Simulation summary

HSE06@PBE gives tetragonal CsAuI₃ perovskite a calculated direct gap Eg,dir of 0.819 eV. Experiment gives it an optical gap of 1.31 eV (distorted perovskite, optical reflectivity). r2SCAN meta-GGA gives Mo₂NP (P6̄m2, hexagonal) a DOS within ~0.2 eV of EF of 0.566 states/eV per atom, a ⟨vF⟩ of 4.158 10⁵ m/s, a Drude plasma energy ħω_p averaged over directions of 4.994 eV, an ωp (basal plane) of 4.306 eV, a ħω_p,c of 6.143 eV and a ⟨ρλ⟩ (orientational average) of 9.650 10⁻¹⁶ Ω m². WC gives ordered Na₀.₇₅Li₀.₂₅F (Pm3̄m, cubic) (remark: doubtful: it includes the strain energy of another functional's geometry) an E_mix (ref. LiF and NaF, both Fm3̄m) of 51.57 meV atom⁻¹. PET-OMAD-S (machine-learned potential) predicts that SrAlSi (P-6m2) has a ΔHf of -0.42 eV/atom. PET-OMat-S (machine-learned potential) gives Ag₂Ga₃ (P3̄m1, trigonal) a lowest zone-center optical phonon frequency (negative if imaginary) of 47.20 cm^-1. HSE06 hybrid DFT gives ordered Ga₀.₅Al₀.₅As (P3m1, trigonal) (pressure: 2 GPa) a calculated bandgap of 1.72 eV. PET-MAD-S 1.6 (machine-learned potential) gives D022 titanium trialuminide (I4/mmm, tetragonal) (+1.6% strain applied along the [001] axis) a lowest zone-center optical phonon frequency (negative if imaginary) of 197.2 cm^-1. DFT-LDA gives cuprite (cuprous oxide) ((001)-plane biaxial strain: +1.5%) a V/N of 12.4 Å³/atom. Experimentally, unstrained Cu2O (Pn-3m) has a volume of 12.97 Å³/atom (diffraction). DFT (PBE) predicts that Al2CGe (P63/mmc) (remark: doubtful) has a DOS within ~0.2 eV of EF of 0.114 states/eV per atom. DFT-LDA gives MgPdBi (F-43m) (remark: without LO-TO splitting) an ω_max(Γ) of 206 cm^-1. PET-OMAD-S (machine-learned potential) predicts that BaAlSi (P6̄m2, hexagonal) (constrained to the BaAlGe lattice) has an elastic stiffness c44 of 32.97 GPa, a VRH Poisson's ratio of 0.186, a longitudinal acoustic velocity (polycrystalline average) of 4.746 km s⁻¹, a polycrystalline transverse sound velocity of 2.949 km s⁻¹ and a Debye temperature from elastic constants of 320.5 K. r2SCAN meta-GGA predicts that TiRhAl₂ (P4/mmm, tetragonal) has a V/N of 14.7 Å³/atom.